First-principles data

compound; symmetry; case; functional; remark; atomic volume [A^3/atom]; measured
InGa2; I4/mmm; under biaxial strain of +1% in the (001) plane; GGA-PBEsol; doubtful: the k-mesh, or the interpolation on it, may be too coarse; 21; -
NiAuSn6; R-3; -; HISS; -; 24; -
Y3CuSnSe7; P63; -; r²SCAN; -; 24; -
MgCr3VTe8; R3m; -; GGA-PBEsol; -; 26; -
TaRu2; P6422; -; r²SCAN; -; 15; -
ScNb3C2P2; P3m1; ε_[1-100] = +0.5%, uniaxial; GGA-PBEsol; -; 14; -
indium(III) nitride (InN); P42/mnm; under biaxial strain of -0.5% in the (001) plane; AM05; -; 16; unstrained InN (P63mc): volume 15.39 Å³/atom (diffraction)
IrCo3Ag; R3m; -; GGA-PBEsol; -; 13; -
Ca3In3Si2TaO14; P321; -; MACE-MPA-0 (machine-learned potential); -; 14; -
ZnHfO3; R-3; at 6 GPa; GGA-PBEsol; -; 11; -
YVOSe2; C2/m; no spin; GGA-PBEsol; -; 17; -
Au2SnBi; P-6m2; P-6m2 ordering, 50% unlike pairs; GGA-PBEsol; -; 24; -
Ti2WAl2; C2/m; -; r²SCAN; -; 16; -
CoAuSn2; P-3m1; -; PET-OMat-S (machine-learned potential); -; 20; -
InAlCl6; C2; ε_[100] = +1.5%, uniaxial; r²SCAN+rVV10; -; 24; -
Al5Ag; Pmma; -; PET-OMat-S (machine-learned potential); -; 17; -
HfTaAg; P4/nmm; -; r²SCAN+SOC; -; 19; -
tetragonal perovskite potassium niobium oxide; -; under biaxial strain of +2% in the (110) plane; PET-OMAD-S+D3(BJ) (machine-learned potential); -; 13; unstrained KNbO3 (P4mm): volume 12.98 Å³/atom (diffraction)
MnPt2Pd8; C2/m; collinear AFM, moments changing sign from one (001) plane to the next; r²SCAN; -; 15; -
B2AsSb; R3m; -; SG4; -; 16; -
W2NiPt; Pmmm; -; r²SCAN-L; -; 15; -
Sc4PAsBi2; P2/m; under biaxial strain of -2% in the (010) plane; OFR2; -; 22; -
V6MnCo; Cmmm; P4/mmm site ordering; r²SCAN; -; 12; -
PbS3; P21/m; at a pressure of 1.5 GPa; rev-vdW-DF2; -; 24; -
Mg2Au3Ag4; C2/m; at a pressure of 20 GPa; SevenNet-0 (machine-learned potential); -; 16; -
ScIn3S6; R-3; under biaxial strain of -0.5% in the (10-10) plane; PET-OMat-S (machine-learned potential); -; 22; -
Mg3Cd2ZnTe6; P-4m2; -; r²SCAN; -; 33; -
MgScAl6; P4/mmm; under biaxial strain of -1% in the (001) plane; revTPSS; -; 17; -
RuPt4NiSi4; Amm2; -0.5% uniaxial strain along [100]; r²SCAN; -; 14; -
ZrZn2Sb; I-4m2; -; HSE; -; 19; -
HgZn3Se4; P-4m2; -; BLYP; -; 26; -
Pd8Se7S; P1; at 4.5 GPa; MACE-MPA-0 (machine-learned potential); -; 20; -